1. L12 Fe$_3$Pt (space group Pm-3m): PBEsol average volume per atom 12.3 A^3/atom [observed: volume = 12.97 Å³/atom (diffraction)]
2. indium(III) antimonide, slab cut parallel to the (100) plane, about 14 Å thick, with As for the outermost Sb: PBE+D3(BJ) DOS within ~0.2 eV of E$_F$ 0.433 states/eV per atom
3. CaMn$_2$Sb$_2$ (space group P-3m1), Pb dopant on a Sb site, 1 in 12: PET-OMat-S (machine-learned potential) substitution energy 1.01 eV
4. Al$_6$TaTi (space group Cmmm): PBEsol unit-cell parameter a 5.402 Å, unit-cell parameter b 8.550 Å, unit-cell parameter c 5.402 Å
5. Sb3GaSe2S2Te2, sheet: r2SCAN+D3(BJ) (remark: doubtful) ionization potential 4.96 eV
6. cubic palladium diselenide: r2SCAN unit-cell parameter a 6.237 Å, density ρ 7.236 g/cc, average distance from each atom to its closest neighbor 2.466 Å, average distance d$_{avg}$ from Se to the 4 nearest atoms 2.561 Å [observed: PdSe2 (distorted pyrite-type orthorhombic, Pbca): density = 6.77 g/cm³]
7. titanium monosilicide (space group Cmmm), (010)-oriented surface, 12.3 Å film: PBE (remark: doubtful: it includes the strain energy of another functional's geometry) specific surface energy 1.11 J m⁻²
8. AlAs$_6$Ga$_5$ (space group Cm), (010)-oriented surface, 6.1 Å film: HSE06@PBE calculated bandgap energy 0.94 eV
9. stannous oxide (space group Pmn2$_1$), isolated sheet, 3 layers: r2SCAN+rVV10 calculated minimum direct band gap 2.490 eV [observed: bulk SnO (P4/nmm): smallest direct gap = 2.27 eV]
10. MgPb$_4$S$_2$Se$_4$Sn (space group P2/m): PBE density ρ 6.878 g/cc, average distance from each atom to its closest neighbor 2.920 Å, unit-cell parameter a 7.351 Å, unit-cell parameter b 4.251 Å, unit-cell parameter c 10.45 Å, conventional-cell β 90.45 °
11. NaMgAs (space group P4/nmm), neutral As interstitial, 48-atom cell: r2SCAN greatest distance moved by any host atom 0.595 Å
12. F$_6$Na$_2$Th (space group P-62m), (10-10)-oriented surface, 20.7 Å film: HSE06 calculated minimum direct band gap 8.658 eV